Calculated properties

ZnAgF3 [Pnma]; LDA; atomic volume: 12 Å³ per atom [expt.: ZnAgF3 (Pm-3m): volume = 11.77 Å³/atom (diffraction)]
Zn4CdMg3O8 [Pm]; SevenNet-0 (machine-learned potential); atomic volume: 13 Å³ per atom
AsAlNP [R3m]; LDA; atomic volume: 16 Å³ per atom
fluorite-type CoSi2; PBEsol; atomic volume: 12 Å³ per atom [expt.: volume = 12.87 Å³/atom (diffraction)]
Ag5Eu [P6/mmm], +0.5% biaxial strain in the (0001) plane; PBE; atomic volume: 22 Å³ per atom [expt.: unstrained Ag5Eu (P6/mmm): volume = 21.17 Å³/atom (diffraction)]
TiPbO3 [R3m]; LDA; atomic volume: 12 Å³ per atom [expt.: TiPbO3 (P4mm): volume = 12.62 Å³/atom (298 K, diffraction)]
Pb5SSe2Te2 [R3m], +2.4% biaxial strain in the (0001) plane; PET-OMat-S (machine-learned potential); atomic volume: 32 Å³ per atom
NbLi2Se2 [P-4m2]; r2SCAN; atomic volume: 20 Å³ per atom
TiWO4 [I-4m2], +1% biaxial strain in the (001) plane; PET-MAD-S 1.6 (machine-learned potential); atomic volume: 11 Å³ per atom
Pb2SeTe [P4mm], -1% uniaxial strain along [001]; r2SCAN; atomic volume: 32 Å³ per atom
TiScRbO4 [I4mm]; BLYP; atomic volume: 16 Å³ per atom
AlAuMn6C2 [P4/mmm]; PET-OMat-S (machine-learned potential); atomic volume: 12 Å³ per atom
Sc5BN6 [P3m1]; PBEsol; atomic volume: 13 Å³ per atom
CrVS4 [P-6m2], -0.75% biaxial strain in the (0001) plane; PBE+D3(BJ); atomic volume: 16 Å³ per atom
W3V [Cmmm], -0.5% biaxial strain in the (001) plane; PET-MAD-S 1.6 (machine-learned potential); atomic volume: 15 Å³ per atom
CsCl-type LiAg [Pm-3m]; PBEsol; atomic volume: 15 Å³ per atom [expt.: volume = 15.90 Å³/atom (diffraction)]